First-principles data

compound & symmetry & system & theory & remark & theoretical band gap [eV] & expt. \\
\hline
MnP-type nickel monosilicide & - & +2.4% biaxial strain in the (100) plane & PBEsol & - & 0.00 & unstrained NiSi (Pnma): band gap 0 eV (metallic, no gap) \\
SmPd2Ga2 & I4/mmm & -2.4% uniaxial strain along [100] & PBE & - & 0.00 & - \\
SnGeSi2O8 & P2/m & +2.4% biaxial strain in the (001) plane, other dimensions held & HSE06@PBE & - & 3.36 & - \\
calcium titanate & P4mm & - & HSE06+D3(BJ)-ATM & - & 3.77 & CaTiO3 (Pnma): band gap 3.6 eV (approximate) \\
GePbCSn & P3m1 & -1.5% biaxial strain in the (0001) plane & PBEsol & - & 0.00 & - \\
HfPdSe4 & P2/m & on the lattice of HfPdTe4 & PBE & - & 0.00 & - \\
Na2BaSnO4 & P-6m2 & on the lattice of Na2PbSnO4 & r²SCAN & - & 0.00 & - \\
CoNi3Ge8 & P4/mmm & - & PBE & - & 0.00 & - \\
CoNi3Si8 & Cmmm & - & MS2 & - & 0.00 & - \\
MoPtS4 & P-6m2 & - & GFN1-xTB (tight binding) & doubtful: it relaxed to a cell whose proportions differ from the given one's by over 8% & 0.00 & - \\
wurtzite zinc selenide & - & -2% biaxial strain in the (0001) plane & HSE06@PBE & - & 2.20 & unstrained ZnSe (wurtzite, P63mc): band gap 2.8 eV \\
antimony telluride & - & free-standing 2D crystal & LDA & - & 0.72 & - \\
anti-CdCl2-type cesium oxide & R-3m & -0.75% biaxial strain in the (0001) plane & revPBE+D3(BJ) & - & 1.18 & unstrained Cs2O (R-3m): band gap 1.65 eV (powder, 4.2 K, optical absorption) \\
YLuO3 & P63/mmc & - & PBEsol & - & 3.07 & - \\
SnSi5Ge6 & Pm & -1.6% uniaxial strain along [100] & r²SCAN & - & 0.45 & - \\
LuAP & P63/mmc & -1.5% biaxial strain in the (10-10) plane & HSE06@PBE & - & 5.55 & - \\
Hf8C3N3 & Cm & Cm order with 50% unlike pairs & r²SCAN & - & 0.00 & - \\
MgZn5S6 & Cm & - & HSE06@PBE & - & 3.32 & - \\
B3AlP4 & Cm & - & r2SCAN+D3(BJ) & - & 0.69 & - \\
rutile tin dioxide & P42/mnm & - & GW (G0W0 from PBEsol) & - & 2.43 & band gap 3.5 eV (rutile) \\
6H-silicon carbide & - & - & PBE & - & 2.02 & band gap 3.03 eV (6H) \\
Hf3ZrS8 & C2/m & +2% uniaxial strain along [001] & rev-vdW-DF2 & - & 0.80 & - \\
Ir2GeSi2 & I4/mmm & - & PBEsol & - & 0.00 & - \\
Ga2Al2SbAs3 & Fmm2 & at 4 GPa & GW (G0W0 from PBE) & - & 1.40 & - \\
6H-zinc sulfide & - & started as P63mc (form 2) & LDA & - & 2.02 & band gap 3.84 eV (6H) \\
ordered AlSb0.25As0.75 & P-43m & - & PBEsol & - & 0.72 & - \\
Hf3W3Zr2C4 & P3m1 & +2.4% biaxial strain in the (0001) plane & PBEsol & - & 0.00 & - \\
AgSbPCl & Amm2 & at 3 GPa & r2SCAN+rVV10 & - & 0.00 & - \\
ZrHfSiO6 & P2 & at 2 GPa & HSE06@PBE & - & 6.33 & - \\
W3MoS2Se6 & P3m1 & - & GFN1-xTB (tight binding) & - & 0.90 & - \\
selenium & P3121 & +2% biaxial strain in the (0001) plane & PBE+D3(BJ) & - & 0.62 & unstrained Se (P3121): band gap 1.8 eV (298 K) \\
brookite titanium dioxide & Pbca & -2% uniaxial strain along [001] & HSE06 & - & 3.77 & unstrained TiO2 (brookite, Pbca): band gap 3.2 eV (direct) \\